Crystal, Symmetry, Case, experiment, Theory, Result
cupric oxide, P4_2/mmc, uniaxial [001] strain of -0.75%, "unstrained CuO (C2/c): density = 6.515 g/cm³ (single crystal, X-ray density, X-ray diffraction)", GGA-PBE, lattice constant a 2.962 Å; lattice constant c 5.121 Å; density 5.879 g/cm³; mean distance to the nearest neighbour 1.958 Å; shortest distance from Cu to its first shell of neighbours 1.958 Å; longest distance from Cu to its first shell of neighbours 1.958 Å
CdFeOS, R3m, -1.5% uniaxial strain along [0001], -, GGA-PBEsol, lattice constant a 3.307 Å; lattice constant c 17.65 Å; density 6.446 g/cm³; mean distance to the nearest neighbour 2.303 Å; shortest distance from Fe to its first shell of neighbours 2.242 Å; longest distance from Fe to its first shell of neighbours 2.370 Å
Ca4OPSb, I4mm, -, -, GGA-PBEsol, lattice constant a 4.526 Å; lattice constant c 15.87 Å; density 3.361 g/cm³; mean distance to the nearest neighbour 2.566 Å; shortest distance from P to its first shell of neighbours 2.866 Å; longest distance from P to its first shell of neighbours 3.239 Å
BaFeLaO6Ti, F-43m, -, -, r²SCAN, lattice constant a 7.924 Å; density 6.354 g/cm³; mean distance to the nearest neighbour 2.130 Å
GeN4Si2, R3m, +1.2% equibiaxial strain in (11-20), -, LDA, lattice constant a 5.596 Å; lattice constant c 13.83 Å; density 4.950 g/cm³; mean distance to the nearest neighbour 1.847 Å; shortest distance from N to its first shell of neighbours 1.790 Å; longest distance from N to its first shell of neighbours 1.977 Å
AsGaPTl, P3m1, uniaxial [0001] strain of -1%, -, GGA-PBEsol, lattice constant a 4.105 Å; lattice constant c 6.766 Å; density 6.392 g/cm³; mean distance to the nearest neighbour 2.480 Å; shortest distance from P to its first shell of neighbours 2.459 Å; longest distance from P to its first shell of neighbours 2.577 Å
ordered CdS0.75Te0.25, P3m1, -, -, GGA-PBEsol, lattice constant a 4.235 Å; lattice constant c 13.88 Å; density 5.186 g/cm³; mean distance to the nearest neighbour 2.557 Å; shortest distance from Cd to its first shell of neighbours 2.509 Å; longest distance from Cd to its first shell of neighbours 2.808 Å
Cr3Fe3Sn2, P-6m2, +2% uniaxial strain along [0001], -, GGA-PBE, lattice constant a 5.472 Å; lattice constant c 4.434 Å; density 8.102 g/cm³; mean distance to the nearest neighbour 2.464 Å; shortest distance from Sn to its first shell of neighbours 2.741 Å; longest distance from Sn to its first shell of neighbours 2.879 Å
Ba2Cu3O7Y, Pmmm, -, "a = 3.812, b = 3.881, c = 11.63 Å (diffraction, on the paper's own axes), density = 6.38 g/cm³ (X-ray density)", r²SCAN, lattice constant a 3.811 Å; lattice constant b 3.873 Å; lattice constant c 11.64 Å; density 6.441 g/cm³; mean distance to the nearest neighbour 2.073 Å; shortest distance from Cu to its first shell of neighbours 1.851 Å
Mg2STe, P4/mmm, at 8 GPa, -, r²SCAN, lattice constant a 3.844 Å; lattice constant c 5.399 Å; density 4.335 g/cm³; mean distance to the nearest neighbour 2.699 Å; shortest distance from Te to its first shell of neighbours 2.699 Å; longest distance from Te to its first shell of neighbours 2.718 Å
MgO2Sn, P2_1/m, -, -, r2SCAN+D3(BJ), lattice constant a 4.927 Å; lattice constant b 3.488 Å; lattice constant c 7.435 Å; density 4.672 g/cm³; mean distance to the nearest neighbour 2.022 Å; β of the conventional cell 103.2 °
ordered In0.5Al0.5N, Cm, -1.2% equibiaxial strain in (100), -, r²SCAN, lattice constant a 12.16 Å; lattice constant b 3.266 Å; lattice constant c 5.714 Å; density 5.586 g/cm³; mean distance to the nearest neighbour 1.947 Å; shortest distance from In to its first shell of neighbours 2.092 Å
BiNa3Se3, P2_13, external pressure of 0.5 GPa, -, GGA-PBE, lattice constant a 8.965 Å; density 4.746 g/cm³; mean distance to the nearest neighbour 2.859 Å; shortest distance from Se to its first shell of neighbours 2.736 Å; longest distance from Se to its first shell of neighbours 2.736 Å; change in volume -2.462 %
Ir2Pt2GeSi3, Pm, -, -, GGA-PBE, lattice constant a 5.523 Å; lattice constant b 3.602 Å; lattice constant c 6.155 Å; density 12.63 g/cm³; mean distance to the nearest neighbour 2.426 Å; β of the conventional cell 90.19 °
MoS4V, P-6m2, external pressure of 1.5 GPa, -, rev-vdW-DF2, lattice constant a 3.149 Å; lattice constant c 11.82 Å; density 4.500 g/cm³; mean distance to the nearest neighbour 2.373 Å; shortest distance from Mo to its first shell of neighbours 2.402 Å; longest distance from Mo to its first shell of neighbours 2.402 Å
Sb2SeTe2, C2/m, +1.5% equibiaxial strain in (001), -, GGA-PBEsol, lattice constant a 20.12 Å; lattice constant b 4.251 Å; lattice constant c 7.170 Å; density 6.330 g/cm³; mean distance to the nearest neighbour 2.891 Å; shortest distance from Te to its first shell of neighbours 2.984 Å
Ag3Pd, I4/mmm, -, -, GGA-PBE, lattice constant a 4.121 Å; lattice constant c 8.057 Å; density 10.44 g/cm³; mean distance to the nearest neighbour 2.881 Å; shortest distance from Ag to its first shell of neighbours 2.881 Å; longest distance from Ag to its first shell of neighbours 2.914 Å
PSbSnZn, I2_12_12_1, -, -, GGA-PBEsol, lattice constant a 5.901 Å; lattice constant b 5.939 Å; lattice constant c 11.99 Å; density 5.323 g/cm³; mean distance to the nearest neighbour 2.488 Å
N3TiVZr, P3m1, uniaxial [1-100] strain of -1.6%, -, r²SCAN, lattice constant a 3.033 Å; lattice constant c 7.461 Å; density 6.420 g/cm³; mean distance to the nearest neighbour 2.118 Å; shortest distance from N to its first shell of neighbours 2.080 Å; longest distance from N to its first shell of neighbours 2.254 Å
Ge2N4Zr, R3m, uniaxial [0001] strain of +1.5%, -, GGA-PBEsol, lattice constant a 6.007 Å; lattice constant c 15.31 Å; density 6.093 g/cm³; mean distance to the nearest neighbour 1.981 Å; shortest distance from Ge to its first shell of neighbours 1.878 Å; longest distance from Ge to its first shell of neighbours 2.106 Å
Si2SeCTe5, P3m1, -, -, rev-vdW-DF2, lattice constant a 3.943 Å; lattice constant c 16.41 Å; density 5.899 g/cm³; mean distance to the nearest neighbour 2.727 Å; shortest distance from Te to its first shell of neighbours 2.482 Å; longest distance from Te to its first shell of neighbours 3.010 Å
boron subphosphide, R-3m, -, "a = 5.984, c = 11.85 Å (boron carbide type, 300 K, X-ray diffraction), density = 2.6 g/cm³ (rhombohedral)", r²SCAN, lattice constant a 5.978 Å; lattice constant c 11.83 Å; density 2.608 g/cm³; mean distance to the nearest neighbour 1.765 Å
Nb3Mo3AgAl, Pmm2, +1.2% uniaxial strain along [010], -, r²SCAN, lattice constant a 5.082 Å; lattice constant b 5.173 Å; lattice constant c 5.055 Å; density 8.766 g/cm³; mean distance to the nearest neighbour 2.560 Å; shortest distance from Mo to its first shell of neighbours 2.439 Å
double perovskite Ca2NiO6W, -, -, "a = 5.405 Å (powder diffraction, on the paper's own axes)", PBE+U, lattice constant a 5.449 Å; lattice constant b 5.624 Å; lattice constant c 9.463 Å; β of the conventional cell 124.7 °